Computed values

Crystal	Space group	Case	Functional	Remark	Result	measured
magnesium mercury oxide MgHg3O4	P3m1	-	MACE-MPA-0 (machine-learned potential)	-	formation energy -0.89 eV/atom	-
Ti4CN	Cmmm	(100) slab, 14.1 Å thick film	PBEsol	-	work function 3.11 eV	-
Mg3SSe2	P3m1	-	MS2	-	calculated band gap 3.26 eV	-
SiGe	C2/c	(100) slab, slab thickness 9.6 Å, H-passivated	AM05	-	electron affinity 3.36 eV	-
WMo	Pmmm	(001) surface, 15.6 Å film	PBE	doubtful: it includes the strain energy of another functional's geometry	surface energy 3.04 J/m2	-
hafnium titanium silicide HfTiSi2	-	thin film exposing the (100) face, approximately 7 Å thick, indexed in the ordered unit cell, with W on the outermost Ti sites	PBE	-	mean distance to the nearest neighbour 2.490 Å; height between the outermost atoms 5.835 Å; distance from a replaced site to the nearest atom of the rest of the film 2.428 Å	-
scandium indium aluminum oxide ScInAl2O6	R3	-	PBEsol	-	lattice constant a 5.127 Å; lattice constant c 13.58 Å	-
cuprite (dicopper oxide)	-	(111) slab, 7.3 Å thick film	vdW-DF-cx	-	calculated smallest direct gap 0.621 eV	bulk Cu2O (cuprite, Pn-3m): band gap 2.17 eV (single crystal, 1.2 K, optical absorption)
Si2CO2	I-4m2	two-dimensional (2D) nanosheet, 2-layer	revPBE+D3(BJ)	-	electron affinity 4.32 eV	-
antimony arsenide (SbAs)	R3m	(11-20) slab, 18.3 Å thick film	LDA	-	density of states within about 0.2 eV of the Fermi level 0.203 states/eV per atom	-
intermetallic CuAl7	C2/m	-	PBEsol	-	density of states within about 0.4 eV of the Fermi level 0.373 states/eV per atom	-
Ni2GeSi	Pmn2_1	-	MACE-MPA-0 (machine-learned potential)	-	shear modulus (Hill average) 63.50 GPa; Young's modulus (Hill average) 166.6 GPa	-
yttrium scandium nitride YScN2	P4/nmm	(100) slab, 10.1 Å thick film	SCAN	-	ionization potential 3.09 eV	-
Au	Fm-3m	(111) surface, 7.1 Å film	PBEsol	doubtful	density of states within about 0.2 eV of the Fermi level 0.313 states/eV per atom	-
Cd2SSe	R3m	-	PBEsol	-	formation energy -0.60 eV/atom	-
strontium titanium tin oxide Sr2TiSnO6	P4/mmm	-	PBE	doubtful: it includes the strain energy of another functional's geometry	formation energy -2.67 eV/atom	-
intermetallic Mo2Co2Ni	I4/mmm	(110) slab, 3.7 Å thick film	PBEsol	-	magnetic moment 0.73 μB/atom	-
tsumoite (bismuth monotelluride)	-	S_Te (site 2 of 3), 1 in every 18 substituted	LDA	doubtful	substitution energy -0.05 eV	-
MnP-type nickel monosilicide	-	(001) slab, 5.6 Å thick film	PBE	-	work function 4.35 eV	NiSi (Pnma): work function 4.82 eV
1T-TiSe2	P-3m1	sheet, 5 layers	PBE+D3(BJ)	-	cleavage energy 0.62 J/m2	-
wurtzite-stannite copper cadmium germanium sulfide	Pmn2_1	Cl_S (site 2 of 3), 1 in every 16 substituted	PW91	doubtful: it includes the strain energy of another functional's geometry	substitution energy 0.30 eV	-
magnesium cadmium zinc oxide MgCdZn4O6	P3m1	V_Zn[0] (site 2 of 4), 36-atom simulation cell	PBE	doubtful: the moment doesn't fit the electron count, so bands are partly filled on this k-mesh	net spin moment of the cell 1.535 μB; largest spin moment on one atom 0.298 μB	-
cadmium monoxide (CdO)	-	thin film exposing the (110) face, thickness ≈ 9 Å	HSE06@PBE	-	electron affinity 5.45 eV	-
Nb8As3P5	Cm	As_i[0], supercell size: 32 atoms, reference: pure elements	PET-MAD-S 1.6 (machine-learned potential)	-	formation energy 3.85 eV	-
tungsten zirconium silicide WZrSi2	-	thin film exposing the (010) face, approximately 10 Å thick, indexed in the ordered unit cell, with Hf on the outermost Zr sites	r2SCAN	-	density of states within about 0.2 eV of the Fermi level 0.621 states/eV per atom	-
B2 NiAl	Pm-3m	(110) surface, 8.2 Å film	PBE	-	density of states within about 0.2 eV of the Fermi level 0.504 states/eV per atom	-
intermetallic Co2PtPd	Pmmm	(110) slab, 8.7 Å thick film	PBE	-	mean distance to the nearest neighbour 2.540 Å; distance between the film's outermost nuclei 6.658 Å; shortest distance between two atoms 2.459 Å	-
tetragonal WSi2	I4/mmm	(101) surface, 9.0 Å film	PBEsol	-	work function 5.08 eV	WSi2 (I4/mmm): work function 4.7 eV (approximate mid-value of reported values)
gallium orthoniobate (GaNbO4)	C2/m	(100) slab, 6.0 Å thick film	r2SCAN	-	calculated smallest direct gap 4.139 eV	-
Zr2SSe3	Cm	two-dimensional (2D) nanosheet, 1L	PBE0@PBE	-	calculated smallest direct gap 2.230 eV	-
2H-metallic silver	-	(0001) slab, 7.3 Å thick film	WC	-	calculated band gap 0.00 eV	bulk Ag (phase not stated): band gap 0 eV (a metal, no gap)
intermetallic TaNb	Cmmm	-	r2SCAN	-	density of states within about 0.2 eV of the Fermi level 1.308 states/eV per atom; mean Fermi velocity 5.623 10⁵ m/s	-